Crystal; Symmetry; Case; Functional; Result; expt.
ZnPd2In; Fm-3m; -; PET-OMat-S (machine-learned potential); enthalpy of formation -0.5 eV/atom; -
2H-AlN; -; +2.25% [11-20]/[1-100] shear strain; HSE06; calculated band gap Eg 5.6 eV; unstrained AlN (2H, P63mc): band gap 6.2 eV (300 K)
Sn₂Os; I4/mcm; uniaxial [100] strain of -3%; r²SCAN; "c 5.818 Å; crystallographic density Dx 12.12 g/cc; mean NN distance 2.779 Å; shortest Os–neighbor distance in the first coordination shell 2.779 Å; first-shell Os bond distance (max.) 2.909 Å; average transverse strain 0.859 %"; -
SiGe₂; P6₂22; -; r²SCAN; density of states N(E) averaged over approximately EF ± 0.2 eV 0.395 states/eV per atom; -
Al₆ScMg; P4/mmm; -; PET-OMat-S (machine-learned potential); "C44 51.62 GPa; νH 0.284; longitudinal wave velocity of the polycrystalline aggregate 7.217 km s⁻¹; transverse elastic wave velocity in the polycrystal 3.967 km s⁻¹; elastic Debye temperature θD 507.0 K"; -
Mn₂TaHf; P4/mmm; -; PBEsol; magnetic moment 0.1 μB per atom; -
Al₃NiPt₂Hf₃; P-62m; uniaxial [0001] strain of +0.8%; PBEsol; volume per atom 17 Å3/atom; -
GeSe2; P41212; -; TASK; "E_onset (α = 10 μm⁻¹) 2.621 eV; 589 nm reflectivity 23.06 %; real refractive index (589 nm) 2.848; optical constant k at λ = 589 nm 0.000; real refractive index (193 nm) 1.862; optical constant k at λ = 193 nm 1.530"; GeSe2 (phase not stated): refractive index 3.32 (at 589 nm, greatest principal value)
Ge; P43212; +1% biaxial strain in the (001) plane; r²SCAN; volume per atom 21 Å3/atom; unstrained Ge (P43212): volume 20.45 Å³/atom (diffraction)
WSi₂; Pnma; +1.6% biaxial strain parallel to (001); r²SCAN; "density of states N(E) averaged over approximately EF ± 0.4 eV 0.092 states/eV per atom; energy relative to the unstrained structure 9.909 meV atom⁻¹; avg. in-plane stress (+ = tension) 6.790 GPa"; -
BiHgBaNa; F-43m; -; PBEsol; enthalpy of formation -0.6 eV/atom; -
Sr₆TeS₄Se; C2/m; -; HSE06; "shortest S–neighbor distance in the first coordination shell 2.974 Å; first-shell S bond distance (max.) 3.134 Å"; -